Computed values

orthorhombic scandium tungstate, holes
functional: r2SCAN + spin-orbit coupling
remark: The holes are so heavy that they may hop rather than move in bands, which the calculation assumes
max. power factor/τ (T = 900 K): 7.5 ×10¹⁰ W/(m K² s)

Ba3PaO6 (R-3)
functional: HSE
largest sphere-integrated O moment magnitude: 0.26 μ_B

FeRh3 (I4/mmm)
functional: r2SCAN + spin-orbit coupling
MAE per unit volume: 0.39 MJ/m³
magnetic anisotropy energy (MAE): 0.13 meV per magnetic atom

BaNbO2N (P4mm), holes
functional: HSE06 + spin-orbit coupling
max. power factor/τ (T = 300 K): 58 ×10¹⁰ W/(m K² s)
max. power factor/τ (T = 600 K): 120 ×10¹⁰ W/(m K² s)
max. power factor/τ (T = 900 K): 140 ×10¹⁰ W/(m K² s)

ordered Ga0.75Al0.25N (Pm), magnesium incorporated on the gallium sublattice, 1a site at x = 0.5, y = 0, z = 0.67, growth conditions giving the lowest defect formation energy
functional: r2SCAN with HSE06 band edges
remark: further charges may be stable
formation energy with the Fermi level at midgap: 0.75 eV

Ca2Co3As4 (P-4m2)
functional: r2SCAN + spin-orbit coupling
calcium orbital moment m_orb for S ∥ c: 0.001 μ_B
Ca orbital moment for magnetization along the a axis: 0.002 μ_B

Ca2NiRhO6 (C2/m)
functional: r²SCAN
TCW: 18 K

I4/mmm Ba2ZrO4(001) on P43212 Y2Ge2O7(001)
functional: r2SCAN+rVV10 with HSE06 band edges
band offset VBM(Ba2ZrO4) − VBM(Y2Ge2O7): 0.83 eV
band offset CBM(Ba2ZrO4) − CBM(Y2Ge2O7): -0.39 eV

Zr3GeO8 (001)/GeSb2Te4 (0001)
functional: r2SCAN+rVV10
interfacial dipole shift: 0.25 eV

CaCuTeF (P4/nmm), CB electrons
functional: HSE06 + spin-orbit coupling
thermoelectric power at 600 K and a carrier density of 1e+18 cm⁻³: -719 μV K⁻¹
thermoelectric power at 600 K and a carrier density of 1e+19 cm⁻³: -521 μV K⁻¹
thermoelectric power at 600 K and a carrier density of 1e+20 cm⁻³: -326 μV K⁻¹
thermoelectric power at 600 K and a carrier density of 1e+21 cm⁻³: -155 μV K⁻¹

Y4IrPd3 (Pmm2), 193Ir Mössbauer spectrum
functional: r²SCAN
iridium quadrupole splitting Δ: -2.31 mm/s
principal component of the electric field gradient at the iridium site: -14.9 ×10²¹ V/m²
(Vxx − Vyy)/Vzz at the Ir site: 0.18

LuYO2(O2) (Cm)
functional: r²SCAN
hole-polaron mass m_pol: 6.8 mₑ

PtIn5 (I4/mcm)
functional: r²SCAN
principal component of the electric field gradient at the platinum site: 3.52 ×10²¹ V/m²
(Vxx − Vyy)/Vzz at the Pt site: 0.00

BaMn2O3 (Immm)
functional: r²SCAN
TN: 196 K
TCW: -488 K
magnon bandwidth: 45 meV
maximum spin-wave velocity: 17 km/s
lowest magnon propagation speed: 5.6 km/s
observed: Néel temperature = 184 K (from the heat capacity, on a single crystal)

V3RhAu (I4mm)
functional: r²SCAN
principal component of the electric field gradient at the gold site: -15.7 ×10²¹ V/m²
(Vxx − Vyy)/Vzz at the Au site: 0.01
modulus of the gold nuclear quadrupole coupling e²Qq/h: 208 MHz
Au NQR frequency ν_NQR (highest line): 104 MHz

CeAuSn (P6_3mc)
functional: r²SCAN
principal component of the electric field gradient at the gold site: 9.78 ×10²¹ V/m²
(Vxx − Vyy)/Vzz at the Au site: 0.00
modulus of the gold nuclear quadrupole coupling e²Qq/h: 129 MHz
Au NQR frequency ν_NQR (highest line): 64.7 MHz

zircon-type ZrSiO4, pair made of fluorine incorporated on the oxygen sublattice and fluorine incorporated on the oxygen sublattice
functional: HSE
remark: F_O–F_O(0) is lower with its parts further apart; the host may rearrange around F_O–F_O(0); the host may rearrange around F_O–F_O(-1)
acceptor ionization energy (−/0): 5.84 eV
charge-state transition level (−/0) under the CBM: 0.62 eV

Fe4Co5 (I4/mmm)
functional: r²SCAN
hyperbolic bandwidth: 0.00 eV

AcNpPO2 (Cmcm)
functional: r²SCAN
(Vxx − Vyy)/Vzz at the P site: 0.37
principal component of the electric field gradient at the oxygen site: -0.47 ×10²¹ V/m²
(Vxx − Vyy)/Vzz at the O site: 0.37

lanthanum sesquioxide (La2O3) (P-3m1), interstitial boron diffusion, hexagonal, q=+3
functional: HSE
migration barrier within the (0 0 1) plane: 1.17 eV

La2Cu3AuAl4 (P-4m2)
functional: r²SCAN
modulus of the gold nuclear quadrupole coupling e²Qq/h: 161 MHz
Au NQR frequency ν_NQR (highest line): 80.4 MHz

Mo2Si4O7(PO4)4 (P-1), at 300 kelvin
functional: r2SCAN+U
intragranular κ_lat along the a axis (grain size 100 nm): 3.6 W m⁻¹ K⁻¹
lattice thermal conductivity along the c axis within a single 100 nm grain: 1.8 W m⁻¹ K⁻¹

La2Co2Ag (Cmmm)
functional: r2SCAN + spin-orbit coupling
MAE per unit volume: 0.16 MJ/m³
magnetic anisotropy energy (MAE): 0.058 meV per magnetic atom

Ni2IrZn4 (I4/mmm)
functional: r²SCAN
modulus of the iridium nuclear quadrupole coupling e²Qq/h: 218 MHz
Ir NQR frequency ν_NQR (highest line): 109 MHz
principal component of the electric field gradient at the zinc site: 8.75 ×10²¹ V/m²

Hf3Cr2Mn7 (R-3m)
functional: r2SCAN + spin-orbit coupling
MAE per unit volume: 1.23 MJ/m³
magnetic anisotropy energy (MAE): 0.16 meV per magnetic atom

Si (111) contacted by ScSb
functional: r²SCAN
interface energy E_int: 0.57 J m-2

VNi6Ge (P4/mmm)
functional: r2SCAN + spin-orbit coupling
MAE per unit volume: -0.011 MJ/m³
magnetic anisotropy energy (MAE): -0.0058 meV per magnetic atom

D023 hafnium trialuminide (I4/mmm), CB electrons
functional: r2SCAN + spin-orbit coupling
remark: The undoped crystal's own electrons and holes change the coefficient by 10 μV/K or more up to 10²¹ per cm³ at 300 K, up to 10²¹ at 600 K and up to 10²¹ at 900 K, and the second set's often at heavier doping and lower temperature too. Those values, of which some even have their sign reversed, hang on the overlap, and on giving electrons and holes the same relaxation time
max. power factor/τ (T = 600 K): 0.014 ×10¹⁰ W/(m K² s)

BaSrAu (I4mm)
functional: r2SCAN+rVV10
Drude plasma frequency: 3.28 eV
rms band velocity at the Fermi level: 4.76 ×10⁵ m/s
resistivity–mean free path product (ρλ): 23.1 ×10⁻¹⁶ Ω m²
lowest free-carrier plasma energy: 2.97 eV
maximum plasma frequency: 3.42 eV
resistivity scaling figure of merit ρλ for the best axis: 19.9 ×10⁻¹⁶ Ω m²

BaHfSi3O9 (P-6c2), hafnium on the silicon site, defect formation energy minimized over growth conditions
functional: r2SCAN with HSE06 band edges
formation energy with the Fermi level at midgap: 1.90 eV

tetradymite-type Sb2Te2Se, tellurium on the antimony site
functional: HSE
remark: further charges may be stable
charge-state transition level (−/+) referenced to the VBM: 0.25 eV
charge-state transition level (−/+) under the CBM: 0.10 eV

ZnCo2O4 (Fd-3m), on the r2SCAN+U structure
functional: G₀W₀@PBE
calculated smallest direct gap: 1.77 eV
observed: ZnCo2O4 (Fd-3m): band gap = 1.3 eV (film, x-ray photoemission and absorption with optical spectroscopy)